## AgFeNiAl [F-43m]
DFT (PBE) results
Fermi velocity averaged over the Fermi surface: 3.683 10⁵ m/s
maximum spin magnetic moment on a single atom: 2.920 μ_B

## ordered GaTe0.5Se0.5 [P-6m2], ε_[11-20] = +1%, uniaxial
PET-OMAD-S+D3(BJ) (machine-learned potential) results
volume: 25.6 A^3/atom

## LiAgC12 [P6/mmm]
MACE-MPA-0 (machine-learned potential) results
remark: doubtful: it relaxed to a cell whose proportions differ from the given one's by over 8%
volume: 10.3 A^3/atom

## AlN [P6_3/mmc], NiAs-type starting geometry
GW (G0W0@PBE) results
theoretical smallest valence-to-conduction band gap at the same k-point: 6.232 eV
lab value: AlN (F-43m): smallest direct gap = 5.93 eV (film, spectroscopic ellipsometry)